| Formula | Symmetry | Case | measured | Theory | Cell volume per atom [Å³ per atom] |
|---|---|---|---|---|---|
| γ-CuTi-type AgZr | - | - | volume = 19.85 Å³/atom (diffraction) | PET-OMAD-S (machine-learned potential) | 19.4 |
| ordered InP$_{0.5}$As$_{0.5}$ | P3m1, no. 156 | - | - | PBE+D3(BJ) | 26.9 |
| N$_2$WZr | P$\bar{3}$m1, no. 164 | - | - | PET-OMat-S (machine-learned potential) | 11.2 |
| RuCoNi2Si8 | Cmmm | +1.5% biaxial strain in the (001) plane | - | DFT (PBE) | 13.8 |
| ordered MoSe$_{1.75}$Te$_{0.25}$ | Cm, no. 8 | - | - | r2SCAN+D3(BJ) | 21.1 |
| InBAsSb | R3m | - | - | PET-MAD-S 1.6 (machine-learned potential) | 23.0 |
| ordered Cd$_{0.5}$Zn$_{0.5}$SnO$_3$ | R3, no. 146 | R3 ordered phase, 46% dissimilar pairs | - | r2SCAN+rVV10 | 12.0 |
| CoRuSi | Pm, no. 6 | - | - | DFT (PBEsol) | 11.7 |
| L12 MnPt3 | Pm-3m | - | volume = 14.80 Å³/atom (diffraction) | AM05 | 14.4 |
| BBe$_2$F$_2$KO$_3$ | R$\bar{3}$c, no. 167 | under uniaxial strain of -1.2% in the [0001] direction | unstrained BBe2F2KO3 (R-3c): volume = 11.77 Å³/atom (298 K, diffraction) | PET-OMat-S (machine-learned potential) | 12.3 |
| thallium bismuth sulfide (TlBiS$_2$) | R$\bar{3}$m, no. 166 | under uniaxial strain of -3.6% in the [11$\bar{2}$0] direction | unstrained TlBiS2 (R-3m): volume = 26.59 Å³/atom (295 K, diffraction) | DFT (PBEsol) | 25.8 |
| bcc iridium | - | - | Ir (Fm-3m): volume = 14.15 Å³/atom (diffraction) | DFT (LDA) | 14.3 |
| cubic perovskite rubidium copper trifluoride | - | - | - | CHGNet 0.3.0 (machine-learned potential) | 14.1 |
| As$_2$Ga$_2$InSb | I$\bar{4}$m2, no. 119 | - | - | DFT (r2SCAN) | 26.7 |
| ordered NaTa$_{0.5}$Nb$_{0.5}$O$_3$ | R3, no. 146 | - | - | DFT (PBE) | 12.2 |
| Al$_5$InP$_6$ | P3m1, no. 156 | - | - | DFT (PBE) | 21.8 |